First-principles data

We ran MS1 on a potassium-for-titanium substitution in B11 TiAg (substitution level 1/16) (remark: doubtful: it includes the strain energy of another functional's geometry) and found that its substitution energy E_sub is 5.2 eV.
We ran GGA-PBEsol on the (100) surface of Pt2PdNi6 (P42/mnm) (7.7 Å film) and found that its electronic density of states near the Fermi level (within about 0.2 eV) is 1.618 states/eV per atom, its spin polarization ratio near the Fermi energy is -71.15 % and its largest on-site spin moment is 0.878 μB.
When the Ag_{Pd} defect (site 1 of 3) in Pd2Au3Cu (C2/m) (1/12 substitution) is calculated with GGA-PBEsol, the electronic density of states near the Fermi level (within about 0.4 eV) is 0.417 states/eV per atom.
We ran WC on the (010) surface of MgZn2S3 (Imm2) (5.8 Å film) (remark: doubtful: the result may owe much to the strain of another method's geometry) and found that its E_vac − E_CBM is 3.8 eV.
We ran GGA-PBEsol on the MgTi5(11-20) surface (P-6m2) (d_slab = 8.8 Å) and found that its electronic density of states near the Fermi level (within about 0.2 eV) is 1.300 states/eV per atom.
We ran HSE06+D3(BJ) on a 2D sheet of VSn3S3Se5 (Pm) (number of layers: 1) (remark: doubtful: the cells may be in different spin or electronic states, so their differences needn't come from the stated change) and found that its calculated band-gap energy is 0.4 eV.
When YInI6 (C2) is calculated with PET-OMAD-S+D3(BJ) (machine-learned potential), the compression modulus is 17 GPa.
When the Ba2MnO4(001) surface (I4/mmm) (d_slab = 13.1 Å) is calculated with r2SCAN+rVV10 (remark: not the ground state), the net magnetic moment μ is 0.4 μB/atom.
We ran mBEEF on V-phase Sc2AlSi2 and found that its electronic density of states near the Fermi level (within about 0.4 eV) is 0.349 states/eV per atom.
When the Y5ScN6(010) surface (C2/m) (d_slab = 5.1 Å) is calculated with r²SCAN, the mean nearest-neighbour (NN) spacing is 2.310 Å, the height difference between the highest and lowest nuclei in the film is 3.234 Å and the minimum distance between any two atoms is 2.252 Å.
When Ag substituting for Bi in skippenite (Bi2Se2Te) (R-3m) (1 in 14) is calculated with HSE06+D3(BJ) (remark: doubtful: the k-mesh, or the interpolation on it, may be too coarse), the calculated widest band gap in the vicinity of the Fermi level is 1.173 eV. When undoped Bi2Se2Te (alloy, R-3m) is measured, the band gap is 0.25 eV (ARPES at 10-80 K).
When the neutral V_{Ni} defect (site 2 of 2) in tavorite LiNiSO4F (32-atom host supercell) is calculated with PBEsol+U (remark: doubtful), the calculated widest band gap in the vicinity of the Fermi level is 2.578 eV.
We ran r2SCAN+SOC on the (11-20) surface of Ca2BiSb (R3m) (4.9 Å film) and found that its E_vac − E_CBM is 3.5 eV.
We ran TM on a slab model of the (001) surface of ZrAuAl2 (thickness: approx. 13 Å, indexing: ordered cell, substitution: Sn for outermost Al) and found that its electronic density of states near the Fermi level (within about 0.2 eV) is 0.554 states/eV per atom.
When the neutral V_{As} defect in B6N3P2As (P3m1) (48-atom host supercell) is calculated with GGA-PBEsol, the electronic density of states near the Fermi level (within about 0.4 eV) is 0.102 states/eV per atom.
We ran SevenNet-0 (machine-learned potential) on the Ag_{Zn} defect (site 1 of 4) in Hg3Zn4Te7 (Cm) (1/12 substitution) and found that its substitution energy E_sub is 0.7 eV.
When the Ti2TaMo2(0001) surface (R-3m) (d_slab = 4.6 Å) is calculated with r²SCAN, the surface energy γ is 2.3 J/m².
When Sr4Pd6Cu2SnSb7 (Imm2) (large pair separation) is calculated with r2SCAN+rVV10+SOC, the electronic density of states near the Fermi level (within about 0.4 eV) is 0.390 states/eV per atom.
When the Ni_{Ga} defect in D03 Fe3Ga (Fm-3m) (x_Ni = 12.5%) is calculated with optB88-vdW, the electronic density of states near the Fermi level (within about 0.4 eV) is 1.084 states/eV per atom, the spin polarization ratio near the Fermi energy is -27.30 %, the total spin magnetic moment of the cell is 48.82 μB and the largest on-site spin moment is 2.318 μB.
We ran LAK on the MgPb6S7(100) surface (C2/m) (d_slab = 12.9 Å) (remark: doubtful: it includes the strain energy of another functional's geometry) and found that its surface energy γ is 0.2 J/m².
When the (110) surface of ZrPtZnIn (F-43m) (6.9 Å film) is calculated with r2SCAN+SOC, the electronic density of states near the Fermi level (within about 0.2 eV) is 0.594 states/eV per atom.
We ran WC on AlB2 (P6/mmm) and found that its electronic density of states near the Fermi level (within about 0.2 eV) is 0.124 states/eV per atom.
We ran rVV10 on Pb substituting for Al (site 2 of 3) in CoAl5 (P-3m1) (1 in 20) and found that its electronic density of states near the Fermi level (within about 0.4 eV) is 0.544 states/eV per atom, its spin polarization ratio near the Fermi energy is -15.38 %, its total spin magnetic moment of the cell is 2.124 μB and its largest on-site spin moment is 0.628 μB.
We ran SOGGA on L12 Pt3Ag (Pm-3m) and found that its electronic density of states near the Fermi level (within about 0.2 eV) is 0.908 states/eV per atom.
We ran HSE on CaMg4Pd2 (P4_2/mnm) and found that its electronic density of states near the Fermi level (within about 0.4 eV) is 0.360 states/eV per atom.
We ran HSE on Co4Pt3Pd2Ni (P4/mmm) (remark: doubtful: the cells may be in different spin or electronic states, so their differences needn't come from the stated change) and found that its electronic density of states near the Fermi level (within about 0.2 eV) is 0.392 states/eV per atom, its spin polarization ratio near the Fermi energy is -47.67 % and its largest on-site spin moment is 2.384 μB.
When the CaNiSb2(100) surface (P4/nmm) (d_slab = 10.8 Å) is calculated with r²SCAN, the surface energy γ is 0.8 J/m².
We ran r²SCAN on Sc substituting for Mo in a sheet of WMoS4 (1 in 6) and found that its lattice parameter a is 3.225 Å, its b-axis length is 5.587 Å, its vertical distance between the top and bottom atoms is 3.104 Å, its average bond length at the dopant site (6 nearest neighbors) is 2.528 Å and its areal strain based on area per atom is 2.640 %.
We ran r²SCAN on Ta4AlSi (I422) and found that its lattice parameter a is 6.255 Å and its c-axis length is 5.064 Å.
We ran SCAN+rVV10 on the PdNiAuIn2(11-20) surface (P3m1) (d_slab = 8.7 Å) (remark: doubtful: it includes the strain energy of another functional's geometry) and found that its surface energy γ is 1.2 J/m².
When the Ti3Ir2NiIn2Al(010) surface (Amm2) (d_slab = 19.0 Å) is calculated with r2SCAN+rVV10, the surface energy γ is 2.2 J/m².
When the neutral Au_{i} defect in Ba2Au3Zn4Ge (P-4m2) (30-atom host supercell) is calculated with rev-vdW-DF2, the electronic density of states near the Fermi level (within about 0.4 eV) is 0.438 states/eV per atom.